PBE+D3(BJ) run on 1T-hafnium diselenide (P-3m1, trigonal), +3% shear strain between [11-20] and [0001] finished: strain-induced change in total energy = 0.969 meV atom⁻¹, shear component of the stress tensor = 0.435 GPa
DFT-PBEsol run on AsMg3P (Pmm2, orthorhombic), +1% biaxial strain in the (001) plane finished: wavenumber of the lowest-lying optical phonon at the Brillouin zone centre (negative if imaginary) = 104.4 cm-1
DFT-PBE run on La3N3O4Si2 (Immm, orthorhombic) finished: harmonic mean of the directional hole effective masses = 0.955 m0
DFT-PBEsol run on Ta2WMo2C5 (P3m1), +3% biaxial strain in the (0001) plane finished: strain along the (0001) plane normal = -1.077 %
HSEsol run on S5SeSn2Ti (P3m1, trigonal), +2.25% uniaxial strain along [0001], other dimensions held (remark: doubtful: the step to a band edge, which was taken from another method's bands, may not hold here) finished: calculated min. direct gap = 0.885 eV
vdW-DF-C09 run on AsIW (Pm, monoclinic) finished: calculated electronic band gap = 0.00 eV
DFT-PBEsol run on full-Heusler MnNi2Sn finished: lattice parameter a = 5.963 angstrom, mass density = 9.119 g/cc, mean nearest-neighbour distance = 2.582 angstrom; vs experiment: a = 6.059 Å (D0_3)
PET-OMat-S (machine-learned potential) run on HfNi5 (F-43m, cubic), at 10 GPa finished: V/N = 11.7 A^3/atom
DFT-PBEsol run on Ge6N8Sr (Imm2, orthorhombic), on the lattice of SrSi6N8 finished: CBM effective mass = 1.16 m0
SevenNet-l3i5 (machine-learned potential) run on Co6NiPt (P-6m2, hexagonal), +1.6% uniaxial strain along [0001], other dimensions held finished: strain-induced change in total energy = 3.370 meV atom⁻¹, uniaxial stress σ (positive in tension) = 5.753 GPa
MACE-MPA-0 (machine-learned potential) run on La2CuTiO6 (Fm-3m) finished: V/N = 12.3 A^3/atom
DFT-PBEsol run on AlGaO3 (Cm, monoclinic), -2.4% biaxial strain in the (100) plane, other dimensions held finished: CBM effective mass = 0.33 m0
DFT-PBEsol run on AlKTe2 (I4/mcm, tetragonal), +1% biaxial strain in the (001) plane (remark: without LO-TO splitting) finished: highest phonon wavenumber at q = 0 (without LO–TO splitting) = 336 cm-1
DFT-PBEsol run on HfO4V (P2_1, monoclinic), spins ferromagnetic finished: lattice parameter a = 4.873 angstrom, b = 5.013 angstrom, lattice parameter c = 5.028 angstrom, mass density = 8.044 g/cc, mean nearest-neighbour distance = 1.975 angstrom, interaxial angle β in the conventional cell = 99.48 degrees
PET-OMat-S (machine-learned potential) run on L12 GeNi3 finished: V/N = 11.4 A^3/atom
DFT (r2SCAN) run on As3In5N2 (R3m, rhombohedral) finished: lattice parameter a = 3.986 angstrom, lattice parameter c = 49.94 angstrom, mass density = 5.994 g/cc, mean nearest-neighbour distance = 2.361 angstrom, minimum first-shell distance around In = 2.159 angstrom, largest In–ligand distance in the first coordination shell = 2.648 angstrom
PBE+D3 run on BeHg2Zn (P2_1, monoclinic), -1.5% uniaxial strain along [001] finished: N(E) within ~0.2 eV of EF = 0.279 states/eV per atom
DFT-PBE run on cubic strontium titanate, +0.8% uniaxial strain along [110] finished: strain-induced change in total energy = 0.637 meV atom⁻¹, uniaxial stress σ (positive in tension) = 2.124 GPa
PET-OMat-S (machine-learned potential) run on Sc2AlGaO6 (Cm), +2.4% biaxial strain in the (010) plane finished: V/N = 11.7 A^3/atom
SevenNet-0 (machine-learned potential) run on sodium arsenide (P6_3/mmc, hexagonal) finished: V/N = 25.6 A^3/atom; vs experiment: volume = 25.17 Å³/atom (diffraction)
DFT (LDA) run on TiSiO4 (Cmmm) finished: heat of formation = -3.17 eV per atom
DFT (LDA) run on BiKO6Zr2 (P4/mmm, tetragonal) (remark: doubtful) finished: harmonic mean of the directional hole effective masses = 1.710 m0
r2SCAN+rVV10 run on cubic potassium hexabromoselenate (Fm-3m, cubic) (remark: doubtful: it includes the strain energy of another functional's geometry) finished: heat of formation = -1.20 eV per atom
DFT (r2SCAN) run on germanium selenide, ultrathin sheet, on the lattice of GeS finished: electron affinity = 3.37 eV
PET-OMat-S (machine-learned potential) run on AlGaN6Sc4 (C2/m, monoclinic), +2.4% biaxial strain in the (001) plane finished: strain-induced change in total energy = 17.36 meV atom⁻¹, average in-plane stress (tensile positive) = 10.32 GPa
rev-vdW-DF2 run on AsO4P (Pnma, orthorhombic), -1% biaxial strain in the (100) plane finished: CBM effective mass = 1.16 m0
DFT (LDA) run on ReMoS2Se2 (P-6m2) finished: N(E) within ~0.2 eV of EF = 0.552 states/eV per atom, maximum spin magnetic moment on a single atom = 0.000 Bohr magnetons
PBE+D3(BJ) run on Al3B5P8 (P3m1, trigonal), on the lattice of Al3B5As8 finished: calculated electronic band gap = 0.00 eV
DFT-PBEsol run on antiperovskite Sc3InB (Pm-3m) finished: N(E) within ~0.2 eV of EF = 1.081 states/eV per atom
DFT-PBEsol run on rhombohedral Ba2BiO6Ta, -3% biaxial strain in the (0001) plane, other dimensions held finished: CBM effective mass = 0.49 m0
DFT-PBE run on Al3BN6Y2 (Cm, monoclinic) finished: CBM effective mass = 0.47 m0
DFT (LDA) run on TaZr4Ti3Si8 (Pm) finished: N(E) within ~0.4 eV of EF = 0.393 states/eV per atom